DFT results

Cd6Se5Te in Pmm2
functional: DD-RSH-CAM
calculated max. energy gap near E_F: 1.531 eV
calculated E_LUMO − E_HOMO: 1.531 eV

wolframite-type MgMoO4 in P2/c
functional: HSE06
calculated max. energy gap near E_F: 3.950 eV
calculated E_LUMO − E_HOMO: 3.950 eV
lab value: MgMoO4 (C2/m): band gap 4.97 eV (single crystal, optical absorption edge)

Cd4ZnS4Se in Cm, neutral Cd vacancy (site 3 of 4), 30-atom cell
functional: HSE06
calculated max. energy gap near E_F: 1.956 eV
calculated E_LUMO − E_HOMO: 0.000 eV

LuBiO3 in Pnma, titanium replacing bismuth (TiBi), with 12.5% titanium
functional: HSE06
calculated max. energy gap near E_F: 1.587 eV
calculated E_LUMO − E_HOMO: 1.587 eV
net spin magnetic moment per cell: 1 μB
maximum site-projected spin moment: 0.152 μB